{"formula": "tetragonal CaZrGa", "sg": "P4/nmm, No. 129", "xc": "PET-MAD-S 1.6 (machine-learned potential)", "volume [Å³ per atom]": 25.7}
{"formula": "rhombohedral Mg3NbSbO8", "sg": "R3m, No. 160", "xc": "r²SCAN+D3(BJ)", "volume [Å³ per atom]": 11.8}
{"formula": "tetragonal Li3PTe4", "sg": "I-42m, No. 121", "xc": "LDA", "volume [Å³ per atom]": 27.3}
{"formula": "orthorhombic Al2AsP", "sg": "C222, No. 21", "xc": "r²SCAN", "volume [Å³ per atom]": 21.7}
{"formula": "β-Zn2P2O7", "sg": "C2/m", "xc": "r²SCAN", "volume [Å³ per atom]": 10.8, "expt.": "Zn2P2O7 (C2/c): volume = 10.96 Å³/atom (diffraction)"}
{"formula": "Na4Au2PSb", "sg": "Amm2", "xc": "HSE06", "volume [Å³ per atom]": 24.0}
{"formula": "trigonal RbK3Na2P2", "sg": "P3m1, No. 156", "xc": "r²SCAN-L", "volume [Å³ per atom]": 31.1}
{"formula": "Rb2CdF2Br2", "sg": "I4/mmm", "xc": "r²SCAN+D3(BJ)", "volume [Å³ per atom]": 24.9}
{"formula": "rhombohedral PtTe", "sg": "R-3m, No. 166", "case": "uniaxially strained by +2.4% along [1-100]", "xc": "rVV10", "volume [Å³ per atom]": 24.5, "expt.": "unstrained PtTe (R-3m): volume = 22.65 Å³/atom (diffraction)"}
{"formula": "orthorhombic zinc diphosphide", "sg": "Pna21, No. 33", "xc": "r²SCAN", "volume [Å³ per atom]": 19.7, "expt.": "ZnP2 (P43212): volume = 19.82 Å³/atom (diffraction)"}
{"formula": "CuAu-type MnRh", "xc": "HSE12", "volume [Å³ per atom]": 14.7, "expt.": "volume = 13.75 Å³/atom (diffraction)"}
{"formula": "trigonal Ta4CSb2P", "sg": "P-3m1, No. 164", "xc": "PET-OMat-S (machine-learned potential)", "volume [Å³ per atom]": 17.5}
{"formula": "KGaSe2", "sg": "C2/c", "xc": "PET-OMAD-S (machine-learned potential)", "volume [Å³ per atom]": 29.0}
{"formula": "hexagonal HfAgSi", "sg": "P-6m2, No. 187", "xc": "r²SCAN", "volume [Å³ per atom]": 17.0}
{"formula": "V", "sg": "Im-3m", "xc": "LDA", "volume [Å³ per atom]": 12.5, "expt.": "volume = 13.83 Å³/atom (298 K, diffraction)"}
{"formula": "LiNbO3-type zinc metastannate", "sg": "R3c, No. 161", "xc": "HSE06", "volume [Å³ per atom]": 11.3}